Calculated properties

Task: estimate the PBEsol result for Mn2FeAl (P4/mmm, no. 123) (remark: without LO-TO splitting).
Answer: highest phonon wavenumber at q = 0 (without LO–TO splitting) 409 cm-1

Q: What does CAM-B3LYP give for Al4NP2As (P-4m2, no. 115) (using the Ga4NP2As cell parameters)?
A: The theoretical lowest direct band-gap energy E_dir is 4.453 eV.

Q: What does r2SCAN give for KZrPO5 (C2/c, no. 15)?
A: The lowest zone-center optical phonon frequency (negative if imaginary) is 52.17 cm-1, the average ε_∞ is 3.229 and the directionally averaged long-wavelength refractive index is 1.797.

Q: What does TM give for HfPt7 (Fm-3m)?
A: The formation energy per atom is -0.51 eV/atom.

Task: estimate the LDA result for LaY3O6 (R3, no. 146) (remark: doubtful: it includes the strain energy of another functional's geometry).
Answer: formation energy per atom -3.84 eV/atom

Task: estimate the HISS result for CoCu2Sn2 (P3m1, no. 156) (pressure: 16 GPa).
Answer: volume per atom 14.5 A^3/atom

Q: What does HSEsol+SOC give for Ti5Ni3 (P4/mmm)?
A: The volume per atom is 13.8 A^3/atom.

Task: estimate the GW (G0W0 from r2SCAN) result for MgCuP (F-43m, no. 216).
Answer: theoretical E_g 1.20 eV

Q: What does r2SCAN give for Ag2CdGeS2Te2 (Fmm2, no. 42) (remark: without LO-TO splitting)?
A: The highest phonon wavenumber at q = 0 (without LO–TO splitting) is 322 cm-1.

Task: estimate the PBEsol result for Sc2MgO4 (R3m, no. 160).
Answer: Debye temperature Θ_D from the average sound velocity 604.0 K

Q: What does HSE03 give for TiAl2 (Cmmm) (-3% biaxial strain in the (100) plane, other dimensions held) (remark: without LO-TO splitting)?
A: The highest phonon wavenumber at q = 0 (without LO–TO splitting) is 395 cm-1.

Task: estimate the PET-OMat-S (machine-learned potential) result for HfLiNi (I4mm).
Answer: lowest zone-center optical phonon frequency (negative if imaginary) 156.2 cm-1

Task: estimate the r2SCAN result for rock-salt BaO (Fm-3m) (-0.5% biaxial strain in the (001) plane) (remark: doubtful: two programs disagree under PBEsol; without LO-TO splitting).
Answer: highest phonon wavenumber at q = 0 (without LO–TO splitting) 117 cm-1
Experimentally, unstrained BaO (Fm-3m) has a highest zone-centre phonon of 146 cm⁻¹ (infrared TO mode).

Task: estimate the PET-OMat-S (machine-learned potential) result for Sr4PtAu (P4/mmm, no. 123).
Answer: volume per atom 35.9 A^3/atom

Task: estimate the HSE06 result for BaCaPBr (R3m, no. 160).
Answer: theoretical E_g 2.12 eV

Task: estimate the PET-OMat-S (machine-learned potential) result for Al2SnTe (I-42d) (remark: without LO-TO splitting).
Answer: highest phonon wavenumber at q = 0 (without LO–TO splitting) 326 cm-1

Task: estimate the r2SCAN result for Sc2HfCu2 (P-3m1, no. 164) (using the Sc2HfIr2 cell parameters).
Answer: density of electronic states g(E) within roughly 0.2 eV on either side of the Fermi level 0.959 states/eV per atom, direction-averaged ω_p 2.547 eV, ω_p (basal plane) 2.627 eV, c-axis Drude plasma frequency 2.380 eV, bulk resistivity × MFP, directional mean 24.91 10⁻¹⁶ Ω m² and ρ_0λ along c 26.73 10⁻¹⁶ Ω m²

Task: estimate the HISS result for Zr2Ta2SiGe (Imma).
Answer: density of electronic states g(E) within roughly 0.4 eV on either side of the Fermi level 0.306 states/eV per atom and Γ-point frequency of the computational cell's topmost phonon branch 360.1 cm-1

Q: What does HSE12s give for Gd3GaO (Pm-3m) (-3.6% uniaxial strain along [001], other dimensions held) (remark: not the ground state)?
A: The net spin moment is 4.50 Bohr magnetons per atom.

Q: What does PBEsol give for CsRbAu2Br2F4 (Cm, no. 8) (using the CsRbAu2Cl2F4 cell parameters)?
A: The mean nearest-neighbour distance is 2.274 Å and the average first-shell bond length around the Br site is 2.378 Å.

Task: estimate the HSE06 result for GaAl3N4 (P-4m2, no. 115).
Answer: theoretical lowest direct band-gap energy E_dir 4.604 eV
In the lab, Al0.75Ga0.25N (alloy, wurtzite, P63mc) shows a band gap of 5.25 eV (film, 300 K, deep-UV photoluminescence).

Task: estimate the PBEsol result for SnGeSe2 (Cm, no. 8).
Answer: ρ_calc 6.068 g/cc, mean nearest-neighbour distance 2.758 Å, unit-cell edge length a 7.075 Å, cell length b 4.055 Å, c-axis length 7.060 Å and interaxial angle β in the conventional cell 109.3 deg

Task: estimate the PBEsol result for AlGaSe5 (I-4) (remark: doubtful).
Answer: orientationally averaged effective hole mass (harmonic average) 0.556 m0

Task: estimate the MACE-MPA-0 (machine-learned potential) result for La2P (I4_1/amd, no. 141).
Answer: lowest zone-center optical phonon frequency (negative if imaginary) 66.05 cm-1

Q: What does HSE06 give for V5Ni (Cmmm, no. 65)?
A: The formation energy per atom is -0.05 eV/atom.

Task: estimate the r2SCAN result for YNbGe (P4/nmm, no. 129).
Answer: formation energy per atom -0.74 eV/atom

Q: What does r2SCAN give for Fe2CoIr6 (P-31m, no. 162)?
A: The net spin moment is 0.89 Bohr magnetons per atom.

Q: What does PBEsol give for ZnSc2SnN4 (I-4, no. 82)?
A: The CBM effective mass is 0.51 m0.

Task: estimate the DD-r2SCANH result for Sn3SbO4F3 (R3, no. 146).
Answer: theoretical E_g 4.45 eV

Task: estimate the r2SCAN+SOC result for WMoSi2 (P2_1/m, no. 11).
Answer: volume per atom 14.0 A^3/atom

Task: estimate the r2SCAN result for Ba2TcH7 (Cm) (remark: without LO-TO splitting).
Answer: highest phonon wavenumber at q = 0 (without LO–TO splitting) 1939 cm-1

Q: What does PBEsol give for AgGaSnSe4 (I-4, no. 82)?
A: The volume per atom is 26.2 A^3/atom.